DFT results

revPBE gives LaY2ScO6 (No. 156) (remark: doubtful) a hole mass (harmonic mean over directions) of 1.520 m_e.
LDA gives Hf3ZrS5Se3 (No. 6) (uniaxially strained by +3% along [100]) (remark: doubtful: the gap is so narrow that the bands may be inverted) a hole mass (harmonic mean over directions) of 0.460 m_e.
RPBE predicts that orthorhombic SiSe2 has a hole mass (harmonic mean over directions) of 1.232 m_e.
PBE predicts that TiSiO4 (No. 109) ((100) in-plane biaxial strain of +1.5%) has a hole mass (harmonic mean over directions) of 1.643 m_e, an energy relative to the unstrained cell of 7.344 meV/atom and a mean in-plane stress, positive in tension of 8.265 GPa.
PBE predicts that Mg2HfSiO6 (No. 146) (remark: doubtful) has a hole mass (harmonic mean over directions) of 2.937 m_e.
GLLB-SC predicts that YScGa2O6 (No. 14) has a hole mass (harmonic mean over directions) of 1.535 m_e.
LAK gives SrCaTi2O6 (No. 123) (remark: doubtful) a hole mass (harmonic mean over directions) of 1.170 m_e.
LDA gives Ba2ZrTiO6 (Fm-3m) a hole mass (harmonic mean over directions) of 1.173 m_e.
PBEsol gives SrCaSi (No. 62) ((001) in-plane biaxial strain of -1%) (remark: doubtful: the gap is so narrow that the bands may be inverted) a hole mass (harmonic mean over directions) of 0.295 m_e.
LDA gives AlB3N2As2 (No. 25) (4 GPa) (remark: doubtful: the gap is so narrow that the bands may be inverted) a hole mass (harmonic mean over directions) of 0.379 m_e.
LDA predicts that ordered TlCl0.5Br0.5 (No. 99) (in the Cs2ClBr lattice) has a hole mass (harmonic mean over directions) of 0.524 m_e.
vdW-DF2 predicts that InCrO3 (No. 161) has a hole mass (harmonic mean over directions) of 3.018 m_e and a largest spin moment on one atom of 2.808 μB. Experiment gives InCrO3 (Pnma) an ordered moment of 2.5 μB (for Cr, 1.5 K, neutron powder diffraction).
rVV10 predicts that ordered GeS0.5Se0.5 (No. 31) has a hole mass (harmonic mean over directions) of 0.367 m_e, a shear modulus (Hill average) of 16.49 GPa, a Young's modulus (Hill average) of 41.52 GPa and a Poisson's ratio (Hill average) of 0.259.
GLLB-SC predicts that ordered Ge0.5Si0.5O2 (No. 65) (4 GPa) has a hole mass (harmonic mean over directions) of 1.211 m_e.
PBEsol gives InAl2P3 (No. 156) ((0001) in-plane biaxial strain of -3.6%) a hole mass (harmonic mean over directions) of 0.310 m_e, an energy relative to the unstrained cell of 31.39 meV/atom and a mean in-plane stress, positive in tension of -6.605 GPa.
PBEsol gives BaCaTi2O6 (Fm-3m) (remark: doubtful) a hole mass (harmonic mean over directions) of 1.130 m_e.
PBE+D4 gives monoclinic NaOH ((001) in-plane biaxial strain of +1%) (remark: doubtful) a hole mass (harmonic mean over directions) of 1.362 m_e.
PBEsol gives GeSi4C5 (R3m) (on the lattice of SnSi4C5) a hole mass (harmonic mean over directions) of 0.485 m_e.
PBE gives Ti2PbSnO6 (No. 148) a hole mass (harmonic mean over directions) of 2.053 m_e, a shear modulus (Hill average) of 34.28 GPa, a Young's modulus (Hill average) of 91.22 GPa, an elastic constant C11 of 188.1 GPa and an elastic constant C12 of 85.73 GPa.
PBEsol predicts that SnGeSiSe6 (No. 3) ((100) in-plane biaxial strain of +0.8%) (remark: doubtful: the gap is so narrow that the bands may be inverted) has a hole mass (harmonic mean over directions) of 0.980 m_e.
PBE gives InGa5N6 (No. 146) ((11-20) in-plane biaxial strain of +0.8%) a hole mass (harmonic mean over directions) of 0.320 m_e, an energy relative to the unstrained cell of 1.527 meV/atom and a mean in-plane stress, positive in tension of 2.557 GPa.
r²SCAN predicts that GaAlP2 (Cm) has a hole mass (harmonic mean over directions) of 0.366 m_e.
LDA predicts that 2H-MoTe2 (No. 194) ((0001) in-plane biaxial strain of -0.75%) (remark: doubtful) has a hole mass (harmonic mean over directions) of 0.741 m_e.
mBJ gives PbAl2TiO6 (P4/mmm) (at 5 GPa) a hole mass (harmonic mean over directions) of 0.429 m_e.